Formula & Space group & Case & Method & Remark & Result & experimental value \\
\hline
Ta2CoAl3 intermetallic & R-3m & +1% axial strain in the [11-20] direction & DFT (r2SCAN) & - & min. optical phonon freq. at Γ (imag. as negative) 109.2 cm-1 & - \\
calcium monotelluride (CaTe) & P63/mmc & +1.5% axial strain in the [1-100] direction & hybrid DFT (HSE06) & - & computed minimum direct band gap 2.889 eV & - \\
KCdCl2Br & P4/mmm & - & DFT (r2SCAN) & - & maximum phonon frequency at Γ (simulation cell) 280.4 cm-1 & - \\
palladium tin antimonide (PdSnSb2) & Cmmm & - & HISS & without LO-TO splitting & highest-frequency Γ mode without LO–TO splitting 191 cm-1 & - \\
BaNiSn3 intermetallic & I4mm & (001)-plane biaxial strain: -1% & DFT (PBEsol) & - & average DOS within approximately ±0.2 eV of the Fermi level 0.346 states/eV per atom; strain energy 1.929 meV/atom; average of the two in-plane principal stresses (tension taken as positive) -1.309 GPa & - \\
AgInSn intermetallic & P42/mmc & - & HISS & - & V/N 24.7 Å³/atom & - \\
GaAl3N2As2 & P3m1 & - & DFT (PBEsol) & without LO-TO splitting & highest-frequency Γ mode without LO–TO splitting 664 cm-1 & - \\
copper hafnium arsenide (CuHf2As3) & P-4m2 & - & DFT (r2SCAN) & - & formation energy per atom -0.73 eV per atom & - \\
rubidium potassium thallium iodide (Rb2KTlI4) & P2/m & - & DFT (r2SCAN) & doubtful & conduction-band effective mass 0.54 m_e & - \\
ThOHF & R-3m & - & r2SCAN+D3(BJ) & - & formation energy per atom -2.99 eV per atom & - \\
ScZrSi2As2 & P4mm & - & DFT (r2SCAN) & - & V/N 18.3 Å³/atom & - \\
SnTiS2Se2 & P3m1 & at 4 GPa & TPSSh & - & computed band-gap energy 0.44 eV & - \\
Ba2F2ClBr & P4mm & - & HLE16 & - & computed band-gap energy 6.52 eV & - \\
GeSn2SiO8 & Cmm2 & - & MS0 & doubtful: it includes the strain energy of another functional's geometry & formation energy per atom -1.99 eV per atom & - \\
potassium azide (KN3) & P4/mmm & - & DFT-LDA & - & conduction-band effective mass 0.65 m_e & - \\
LaPdAs & P63/mmc & - & TM & - & average DOS within approximately ±0.2 eV of the Fermi level 0.525 states/eV per atom & - \\
2H-stannic sulfide & P-3m1 & - & r2SCAN+D3(BJ) & without LO-TO splitting & highest-frequency Γ mode without LO–TO splitting 345 cm-1 & highest zone-centre phonon 339 cm⁻¹ (single crystal, room-temperature far-infrared reflectivity) \\
MoPdZn2 intermetallic & P4/mmm & at the lattice parameters of NbPdZn2 & hybrid DFT (HSE06) & - & average DOS within approximately ±0.2 eV of the Fermi level 0.441 states/eV per atom; average vF 5.503 10⁵ m/s & - \\
AgScGeS4 & I-4 & - & PET-OMAD-S (machine-learned potential) & - & bulk elastic modulus 28 GPa & - \\
In2GeBr2I2 & C2/m & - & DD-RSH-CAM & - & computed band-gap energy 1.68 eV & - \\
MnPd2Cu intermetallic & Fm-3m & - & r2SCAN+rVV10 & - & formation energy per atom -0.36 eV per atom & - \\
cesium lanthanum telluride (CsLaTe2) & R3m & - & PET-OMat-S+D3(BJ) (machine-learned potential) & - & single-crystal elastic constant C44 14.58 GPa; Poisson's ratio (Hill) 0.286; longitudinal sound speed in the polycrystalline material 2.880 km s⁻¹; polycrystalline shear wave velocity 1.577 km s⁻¹; θD from elastic constants 150.3 K & - \\
MgLa2SiO6 & R-3 & - & SOGGA11 & - & orientationally averaged electronic relative permittivity εr,∞ 4.897; isotropically averaged refractive index n(λ → ∞) 2.213; extraordinary minus ordinary refractive index 0.027 & - \\
strontium calcium gold antimonide (SrCaAuSb) & I-4m2 & - & hybrid DFT (HSE06) & - & V/N 28.7 Å³/atom & - \\
1T-PtSe2 & P-3m1 & - & rVV10 & - & V/N 21.8 Å³/atom & volume 20.18 Å³/atom (diffraction) \\
vanadium palladium nitride (V2PdN) & P63/mmc & - & MS2 & - & V/N 11.5 Å³/atom & - \\
NaSnP & P3m1 & - & TASK & - & computed band-gap energy 1.65 eV & NaSnP (P63mc): band gap 0.95 eV (powder, diffuse reflectance) \\
CrNb2CN2 & Immm & (010)-plane biaxial strain: -3% & PBEsol+SOC & - & net magnetization 0.00 μB/atom & - \\
Ir2RhAl3 & Cmmm & +2% biaxial strain in the (001) plane & TPSS & - & average DOS within approximately ±0.2 eV of the Fermi level 0.380 states/eV per atom & - \\
WPtCu intermetallic & P-6m2 & - & hybrid DFT (HSE06) & without LO-TO splitting & highest-frequency Γ mode without LO–TO splitting 264 cm-1 & - \\
TaSi2C3 & P3m1 & -1% axial strain in the [0001] direction & MACE-MPA-0 (machine-learned potential) & without LO-TO splitting & highest-frequency Γ mode without LO–TO splitting 733 cm-1 & - \\
BaSrTaNbO7 & P1 & - & DFT (r2SCAN) & - & harmonic mean of the directional hole effective masses 2.949 m_e; maximum phonon frequency at Γ (simulation cell) 886.9 cm-1; E_mix (ref. Sr2TaNbO7 and Ba2TaNbO7, both Cm) 12.79 meV/atom & - \\